Vashishta (force field) gives SiO2 in P21/c (+0.75% biaxial strain in the (100) plane) a volume of 14.1 Å³ per atom. In experiments on unstrained SiO2 (P3121), the volume is 12.56 Å³/atom (diffraction).
DFT-r2SCAN predicts that Ag2Hf in P4/nmm (under 7.5 GPa) has a volume of 17.8 Å³ per atom.
DFT (LDA) gives Sc4ZrCu in P4/mmm a volume of 20.2 Å³ per atom.
r2SCAN+SOC predicts that In2BAl2Sb5 in Imm2 has a volume of 29.0 Å³ per atom.
DFT-PBEsol predicts that magnesium metastannate (MgSnO3) in Cmcm has a volume of 10.9 Å³ per atom.
DFT-r2SCAN predicts that VPbO2 in R-3m (+2% uniaxial strain along [11-20]) has a volume of 14.5 Å³ per atom.
PET-OMat-S (machine-learned potential) gives RuLaBa2O6 in R-3 (+2% uniaxial strain parallel to [11-20]) (remark: not the ground state) a volume of 16.1 Å³ per atom. In the lab, unstrained RuLaBa2O6 (P-1) shows a volume of 15.59 Å³/atom (diffraction).
HSEsol+SOC gives AlIr2ZrY in I-4m2 (-1.2% uniaxial strain parallel to [001]) a volume of 19.3 Å³ per atom.
DFT-PBEsol predicts that Ti4ZrRh in P4/mmm has a volume of 16.7 Å³ per atom.
PET-MAD-S 1.6 (machine-learned potential) gives Hg3PbMg2Se3Te3 in Cm a volume of 32.6 Å³ per atom.
SevenNet-l3i5 (machine-learned potential) gives NiPt2Cr in P4/mmm a volume of 13.7 Å³ per atom.
PET-MAD-S 1.6 (machine-learned potential) gives SnCu2BeSeS3 in P1 a volume of 19.1 Å³ per atom.